Calculated properties

Mn2Mo3O8 [P63mc] by r²SCAN+U -> largest atom-resolved magnetic moment 4.17 μB, saturation magnetization 0.00 T, energy of the lowest non-ferromagnetic order relative to the ferromagnetic state -12 meV per magnetic atom [experimental value: ordered moment = 4.2 μB (for Mn, 2 K, neutron powder diffraction)]
Mg$_3$Zr$_3$N [Fd$\bar{3}$m] by r²SCAN+rVV10 (remark: the magnetic order is undecided) -> largest atom-resolved magnetic moment 0.11 μB, saturation magnetization 0.09 T, magnitude of the spin polarisation P at the Fermi energy 17 %
cobalt monogermanide [Pm$\bar{3}$m] by r²SCAN -> largest atom-resolved magnetic moment 1.00 μB, saturation magnetization 0.44 T, magnitude of the spin polarisation P at the Fermi energy 31 %, energy of the lowest non-ferromagnetic order relative to the ferromagnetic state 78.7 meV per magnetic atom
Y$_2$FeC$_2$ [Pnma] by r²SCAN+rVV10 -> largest atom-resolved magnetic moment 1.83 μB, saturation magnetization 0.10 T, magnitude of the spin polarisation P at the Fermi energy 8 %, energy of the lowest non-ferromagnetic order relative to the ferromagnetic state -68 meV per magnetic atom
Y31MoAg32 [Im-3m] by r²SCAN -> largest atom-resolved magnetic moment 2.79 μB, saturation magnetization 0.02 T, magnitude of the spin polarisation P at the Fermi energy 2 %, energy of the lowest non-ferromagnetic order relative to the ferromagnetic state 7 meV per magnetic atom
Ca$_8$La$_8$Co$_7$PdNb$_8$O$_{48}$ [P1] by r²SCAN+U -> largest atom-resolved magnetic moment 2.61 μB, saturation magnetization 0.03 T, energy of the lowest non-ferromagnetic order relative to the ferromagnetic state -5 meV per magnetic atom
BaWO$_3$ [Pm$\bar{3}$m] by r²SCAN+rVV10 -> largest atom-resolved magnetic moment 0.57 μB, saturation magnetization 0.00 T, magnitude of the spin polarisation P at the Fermi energy 0.00 %, energy of the lowest non-ferromagnetic order relative to the ferromagnetic state -15.2 meV per magnetic atom
SnIn6Pd2Ce [I4/mmm] by r²SCAN+rVV10 (remark: the magnetic order is undecided) -> largest atom-resolved magnetic moment 0.93 μB, saturation magnetization 0.00 T, magnitude of the spin polarisation P at the Fermi energy 0.00 %, energy of the lowest non-ferromagnetic order relative to the ferromagnetic state -3 meV per magnetic atom
Fe$_8$Ga [I4/mmm] by r²SCAN -> largest atom-resolved magnetic moment 2.78 μB, saturation magnetization 2.26 T, magnitude of the spin polarisation P at the Fermi energy 41 %, energy of the lowest non-ferromagnetic order relative to the ferromagnetic state 219 meV per magnetic atom
Nb$_5$V$_2$ [I4/mmm] by r²SCAN -> largest atom-resolved magnetic moment 1.46 μB, saturation magnetization 0.00 T, magnitude of the spin polarisation P at the Fermi energy 0.00 %, energy of the lowest non-ferromagnetic order relative to the ferromagnetic state -50 meV per magnetic atom
La$_4$N [Pm$\bar{3}$m] by r²SCAN (remark: the magnetic order is undecided) -> largest atom-resolved magnetic moment 0.26 μB, saturation magnetization 0.00 T, magnitude of the spin polarisation P at the Fermi energy 0.00 %
Tm$_6$NiTe$_2$ [P$\bar{6}$2m] by r²SCAN (remark: 4f moments left out; the magnetic order is undecided) -> largest atom-resolved magnetic moment 0.12 μB, saturation magnetization 0.09 T, magnitude of the spin polarisation P at the Fermi energy 19 %, energy of the lowest non-ferromagnetic order relative to the ferromagnetic state 2 meV per magnetic atom
Sr$_2$MnSbO$_6$ [I4/m] by r²SCAN -> largest atom-resolved magnetic moment 3.25 μB, saturation magnetization 0.37 T, energy of the lowest non-ferromagnetic order relative to the ferromagnetic state 7 meV per magnetic atom
zircon-type holmium chromate by r²SCAN+rVV10 (remark: 4f moments left out) -> largest atom-resolved magnetic moment 0.81 μB, saturation magnetization 0.15 T, energy of the lowest non-ferromagnetic order relative to the ferromagnetic state 15 meV per magnetic atom
tau-boride Ta$_2$Co$_{21}$B$_6$ by r²SCAN -> largest atom-resolved magnetic moment 2.11 μB, saturation magnetization 1.02 T, magnitude of the spin polarisation P at the Fermi energy 38 %, energy of the lowest non-ferromagnetic order relative to the ferromagnetic state 18 meV per magnetic atom
Ba$_{24}$RuV$_7$O$_{40}$ [I$\bar{4}$m2] by r²SCAN+U (remark: the magnetic order is undecided) -> largest atom-resolved magnetic moment 0.72 μB, saturation magnetization 0.06 T, energy of the lowest non-ferromagnetic order relative to the ferromagnetic state 0.0 meV per magnetic atom